Calculated properties

| Formula | Symmetry | Case | Method | Remark | Result | experimental value |
|---|---|---|---|---|---|---|
| PdFeTe2Se2 | P2/m | - | DFT-LDA | - | net magnetic moment 0.17 μB/atom | - |
| Na2Ca6BiSbO12 | R-3 | - | SevenNet-l3i5 (machine-learned potential) | without LO-TO splitting | highest zone-center phonon frequency 623 cm-1 | - |
| NdO2 | Fm-3m | at 4 GPa | HSEsol | - | net magnetic moment 0.67 μB/atom | - |
| RuCu | R-3m | - | PET-OMAD-S (machine-learned potential) | - | volume 12.6 Å³/atom | - |
| Ta2NbMoCo8 | P3m1 | (0001) in-plane biaxial strain of +1.6% | DFT (PBE) | - | strain normal to the (0001) plane -1.190 % | - |
| bismuth tellurochloride (BiTeCl) | - | 2D sheet | HSE06+D3(BJ) | doubtful | ionization energy 6.37 eV | - |
| InGaAl2P4 | P3m1 | - | PW91 | - | volume 22.2 Å³/atom | - |
| rutile germania | - | - | DFT (PBEsol) | - | mean electron effective mass 0.23 m_e | - |
| rutile NiF2 | P42/mnm | -2.4% biaxial strain in the (001) plane | PET-OMat-S (machine-learned potential) | - | volume 11.2 Å³/atom | unstrained NiF2 (P42/mnm): volume = 11.11 Å³/atom (diffraction) |
| β-strontium disilicide | I4_1/amd | (001) in-plane biaxial strain of -0.75% | DFT (PBEsol) | - | strain normal to the (001) plane 0.268 % | - |
| InGaSe2 | - | sheet, -0.75% biaxial strain in its plane | DFT (PBEsol) | - | energy relative to the unstrained cell 1.147 meV/atom; mean in-plane stress, positive in tension -0.629 N/m | - |
| MgZn2Te3 | P3m1 | (11-20) in-plane biaxial strain of -1.6% | r2SCAN meta-GGA | - | energy relative to the unstrained cell 4.042 meV/atom; mean in-plane stress, positive in tension -1.301 GPa | - |
| TiGeSi2N4O2 | P1 | +2% uniaxial strain along [010], other dimensions held | DFT (PBEsol) | - | mean distance to the nearest neighbour 1.717 Å; shortest distance from Ti to its first shell of neighbours 1.821 Å; longest distance from Ti to its first shell of neighbours 1.922 Å | - |
| Ag3Sn | Pm-3m | - | SevenNet-l3i5 (machine-learned potential) | - | bulk modulus 74 GPa | - |
| ordered In0.75Ga0.25Te | P3m1 | (0001) in-plane biaxial strain of +1% | PBE+D3(BJ) | - | strain normal to the (0001) plane -0.683 % | - |
| ordered Sn0.5Si0.5C | R3m | lattice parameters set to PbSiC2 values | GW (G0W0@PBE) | - | computed band gap 1.50 eV | - |
| In4YSc3N8 | P3m1 | -3% biaxial strain in the (11-20) plane | r2SCAN meta-GGA | - | lattice constant a 3.556 Å; lattice constant c 21.25 Å; density 5.499 g/cm³; mean distance to the nearest neighbour 2.125 Å; shortest distance from Y to its first shell of neighbours 2.172 Å; longest distance from Y to its first shell of neighbours 2.321 Å | - |
| CoNi3Ge2Si2 | Pm | -1.5% axial strain in the [010] direction | DFT (PBE) | - | density of states within about 0.2 eV of the Fermi level 0.295 states/eV per atom | - |
| germanium disulfide (GeS2) | P4_2/nmc | (001) in-plane biaxial strain of -3% | DFT-LDA | - | volume 20.3 Å³/atom | unstrained GeS2 (I-42d): volume = 22.88 Å³/atom (diffraction) |
| Ga4Al3As6Sb | I-4m2 | - | PBE+D3 | - | mean electron effective mass 0.05 m_e | - |
| ordered Sn0.125Si0.875C | P3m1 | - | PET-OMAD-S (machine-learned potential) | - | shear modulus (Hill average) 152.9 GPa; Young's modulus (Hill average) 365.2 GPa; elastic constant C11 423.8 GPa; elastic constant C12 107.8 GPa; elastic constant C13 59.47 GPa; elastic constant C33 493.3 GPa | - |
| L10 PtZn | - | external pressure of 12 GPa | PBE+SOC | - | density of states within about 0.2 eV of the Fermi level 0.213 states/eV per atom; mean Fermi velocity 11.14 10⁵ m/s | - |
| sodium yttrium sulfide (NaYS2) | R-3m | - | PBE0@PBE | - | computed band gap 4.11 eV | NaYS2 (R-3m): band gap = 4.01 eV (doped, band edge in photoluminescence excitation) |
| ordered Zr0.5Ti0.5Si | P2_1/m | (001) in-plane biaxial strain of -0.8% | MACE-MPA-0 (machine-learned potential) | - | volume 16.2 Å³/atom | - |